First-principles data

tetragonal YFeSi (space group P4/nmm) was studied in OFR2, where its average volume per atom equals 17.2 Å^3/atom.

Within MACE-MPA-0+D3(BJ) (machine-learned potential), cubic MgCd₃O₄ (space group P-43m) ([110] axis strained uniaxially by -1.5%) is found to have an average volume per atom of 15.2 Å^3/atom.

orthorhombic In₃Ga₂As₅ (space group Imm2) was studied in DFT (r2SCAN), where its average volume per atom equals 26.1 Å^3/atom.

cubic TiCu₂Ga (space group Fm-3m) was studied in DFT (PBEsol), where its average volume per atom equals 13.1 Å^3/atom.

monoclinic LaBi₂Sb (space group C2/m) was studied in DFT-LDA, where its average volume per atom equals 29.0 Å^3/atom.

Within PET-OMat-S (machine-learned potential), orthorhombic Ta₃Mn₃Ir₃Al₂Tl (space group Imm2) is found to have an average volume per atom of 14.9 Å^3/atom.

Within mBEEF, monoclinic magnesium diarsenate (space group C2/m) (under an applied pressure of 15 GPa) is found to have an average volume per atom of 10.7 Å^3/atom. When Mg2As2O7 (C2/m) at ambient pressure is measured, the volume is 11.77 Å³/atom (diffraction).

cubic In₃GaN₄ (space group P-43m) was studied in HISS, where its average volume per atom equals 14.0 Å^3/atom.

monoclinic Sn₂HfGeN₄ (space group Cm) ([010] axis strained uniaxially by +3%) was studied in DFT (r2SCAN), where its average volume per atom equals 15.7 Å^3/atom.

alpha-cristobalite germanium(IV) oxide (space group P4₁2₁2) (+1% (110) biaxial strain) was studied in DFT (r2SCAN), where its average volume per atom equals 14.9 Å^3/atom. Measurements on unstrained GeO2 (P42/mnm) find a volume of 9.21 Å³/atom (diffraction).

Within SevenNet-l3i5 (machine-learned potential), Mo2Co3Cu (space group R-3m) is found to have an average volume per atom of 12.3 Å^3/atom.

Within r2SCAN+rVV10, cubic VPt₃ (space group Pm-3m) ([001] axis strained uniaxially by +3%) is found to have an average volume per atom of 14.9 Å^3/atom. When unstrained VPt3 (Pm-3m) is measured, the volume is 14.49 Å³/atom (diffraction).

Within DFT (PBEsol), stannite Cu2ZnSiTe4 (space group I-42m) (at 6 GPa) is found to have an average volume per atom of 23.9 Å^3/atom.

trigonal AlAsSiSe (space group P3m1) ([11-20] axis strained uniaxially by +1%) was studied in optB88-vdW, where its average volume per atom equals 24.6 Å^3/atom.

Within DFT (PBEsol), GeS2 (space group I-42d) (at 4 GPa) is found to have an average volume per atom of 20.1 Å^3/atom. Experimentally, GeS2 (I-42d) at ambient pressure has a volume of 22.88 Å³/atom (diffraction).

Within DFT (r2SCAN), Heusler VNi₂Sn (space group Fm-3m) is found to have an average volume per atom of 13.6 Å^3/atom. Measurements on it find a volume of 13.74 Å³/atom (diffraction).